DFT results

| compound | symmetry | system | functional | remark | result | experimental value |
|---|---|---|---|---|---|---|
| Y0.375Ca0.625TiO3 | Pnma | random alloy | r²SCAN+U | - | ⟨dNN(Y–O)⟩ 2.43 Å; ⟨dNN(Ca–O)⟩ 2.50 Å | - |
| zincblende cadmium(II) telluride | - | chlorine-on-tellurium substitution paired with a chlorine-on-tellurium substitution | HSE06 hybrid DFT | - | net spin magnetic moment ms at defect charge +2 0 Bohr magnetons | - |
| Cd3BeSe4 | P-43m | Se on Cd's site, in the growth that favours it most | r²SCAN+rVV10 with HSE06 band edges | - | energy of formation for net charge +2 with the electron chemical potential at the VBM 0.50 eV; energy of formation for net charge +1 with the electron chemical potential at the VBM 0.72 eV; energy of formation for net charge 0 with the electron chemical potential at the VBM 1.31 eV; energy of formation for net charge -1 with the electron chemical potential at the VBM 3.08 eV; energy of formation for net charge -2 with the electron chemical potential at the VBM 4.61 eV | - |
| rock-salt SnSe | Fm-3m | (100) surface, ending in SnSe over SnSe | r²SCAN+rVV10 | - | work function φ 3.91 eV | SnSe (Pnma): work function 4.8 eV ((100) face, XPS secondary-electron cut-off) |
| ordered inverse spinel dimagnesium titanate | - | native oxygen interstitial | r²SCAN with HSE06 band edges | further charges may be stable | no. of unpaired electrons for defect charge +1 1; no. of unpaired electrons for defect charge 0 0.00; no. of unpaired electrons for defect charge -2 0.00 | - |
| La5ZnTe4 (lanthanum zinc telluride) | I4/m | (100) face, terminated by half a layer of LaTe over LaZn | r²SCAN+rVV10 | - | work function φ 2.93 eV | - |
| Mg2HgTe3 (magnesium mercury telluride) | Cc | mercury monovacancy | HSE06 hybrid DFT | further charges may be stable | transition level (2+/0) above Ev 0.53 eV; transition level (2+/0) below Ec 1.54 eV; transition level (0/2−) above Ev 0.76 eV; transition level (0/2−) below Ec 1.31 eV | - |
| InSiO3 | P-31m | (0001) face, terminated by In over 3 O | r2SCAN meta-GGA | - | work function φ 4.79 eV | - |
| LiPrO2 (lithium praseodymium oxide) | P21/c | carbon-on-oxygen substitution, atomic position 4e: 0.41, 0.24, 0.98 | HSE06 hybrid DFT | further charges may be stable; 4f levels left out | transition level (4+/3+) above Ev 2.38 eV; transition level (4+/3+) below Ec 2.58 eV; triple donor level (3+/2+) above Ev 2.52 eV; triple donor level (3+/2+) below Ec 2.44 eV; transition level (2+/0) above Ev 2.67 eV; transition level (2+/0) below Ec 2.29 eV | - |
| NiSi2 | Fm-3m | (110) surface, ending in NiSi2 over NiSi2 | r2SCAN meta-GGA | - | work function φ 4.61 eV | NiSi2 (Fm-3m): work function 5.03 eV |
| Bi7Ta3O18 (bismuth tantalum oxide) | P1 | oxygen monovacancy, at (0.32, 0.47, 0.93), Wyckoff 1a | r²SCAN with HSE06 band edges | further charges may be stable | transition level (2+/0) above Ev 2.47 eV; transition level (2+/0) below Ec 1.19 eV | - |
| SrCa4O5 (strontium calcium oxide) | C2/m | oxygen monovacancy, direct coordinates 0 0 0.5, Wyckoff symbol 2c | DD-RSH-CAM | further charges may be stable | double donor level (2+/+) above Ev 3.27 eV; double donor level (2+/+) below Ec 3.58 eV; donor level (+/0) above Ev 4.87 eV; donor level (+/0) below Ec 1.98 eV | - |
| BaBi2O4 (barium bismuth oxide) | C2/m | - | HSE06 hybrid DFT | - | computed bandgap in the monolayer limit 4.41 eV | - |
| BaCuAl intermetallic | P4/nmm | - | r²SCAN+rVV10 | - | magnetic moment at the Ba site 0.05 Bohr magnetons | - |
| Sr3Al3Ge2SbO14 | P321 | aluminum monovacancy | r²SCAN with HSE06 band edges | - | ZPL position for electron capture by a center of charge -2 2.26 eV; relaxation energy for electron capture in charge state -2 1.49 eV; mean phonon energy of the q → q − 1 electron-capture transition with q = -2 53 meV; lower bound on the HR factor for electron capture at charge -2 28.0; classical NMP barrier (e⁻ capture, initial charge state -2) 0.10 eV; PL band maximum ħω_max for radiative capture of a CBM electron in charge state -2 0.77 eV | - |
| SrZnPF | P4/nmm | P on F's site | r²SCAN with HSE06 band edges | - | transition level (2+/0) above Ev 0.51 eV; transition level (2+/0) below Ec 1.21 eV | - |